First-principles data

According to PET-OMat-S (machine-learned potential), the Ti-Pt-Al compound Ti3Pt2Al (P4/mmm) (remark: without LO-TO splitting) has a maximum zone-center phonon frequency (no LO-TO splitting) of 309 cm^-1. At the SG4 level, FrCdCl3 (Pm-3m) (+2.25% shear strain between [110] and [001]) (remark: without LO-TO splitting) shows a maximum zone-center phonon frequency (no LO-TO splitting) of 223 cm^-1. At the r2SCAN level, strontium gold antimonide (Sr2AuSb) (Fm-3m) (remark: without LO-TO splitting) shows a maximum zone-center phonon frequency (no LO-TO splitting) of 119 cm^-1. At the r2SCAN level, MoTiSi2C4 (P3m1) (at 8 GPa) (remark: without LO-TO splitting) shows a maximum zone-center phonon frequency (no LO-TO splitting) of 814 cm^-1. At the r2SCAN level, the Sc-Pd-Ni compound Sc3Pd2Ni (P4/mmm) (-3% uniaxial strain along [110], other dimensions held) (remark: without LO-TO splitting) shows a maximum zone-center phonon frequency (no LO-TO splitting) of 252 cm^-1. At the PBEsol+D3(BJ) level, F (I4/m) (remark: without LO-TO splitting) shows a maximum zone-center phonon frequency (no LO-TO splitting) of 937 cm^-1. According to PBEsol, the Ti-Nb-Al compound TiNbAl4 (Amm2) (remark: without LO-TO splitting) has a maximum zone-center phonon frequency (no LO-TO splitting) of 373 cm^-1. At the PBEsol level, calcium orthostannate (Pbam) (+3% biaxial strain in the (001) plane, other dimensions held) (remark: without LO-TO splitting) shows a maximum zone-center phonon frequency (no LO-TO splitting) of 565 cm^-1. Experiment gives unstrained CdGeAs2 (I-42d) a highest zone-centre phonon of 273.7 cm⁻¹ (room-temperature micro-Raman). At the PBEsol level, chalcopyrite cadmium germanium arsenide (-1.5% uniaxial strain along [110]) (remark: without LO-TO splitting) shows a maximum zone-center phonon frequency (no LO-TO splitting) of 261 cm^-1. As measured, MgSiO3 (R-3) has a highest zone-centre phonon of 802 cm⁻¹ (powder, 293 K, Raman spectroscopy). According to r2SCAN, magnesium metasilicate (R32) (remark: without LO-TO splitting) has a maximum zone-center phonon frequency (no LO-TO splitting) of 843 cm^-1. According to PET-OMat-S (machine-learned potential), lanthanum yttrium oxide (La3YO) (Pm-3m) (at 0.5 GPa) (remark: without LO-TO splitting) has a maximum zone-center phonon frequency (no LO-TO splitting) of 255 cm^-1. According to rVV10, LaH2I (R-3m) (remark: without LO-TO splitting) has a maximum zone-center phonon frequency (no LO-TO splitting) of 1021 cm^-1.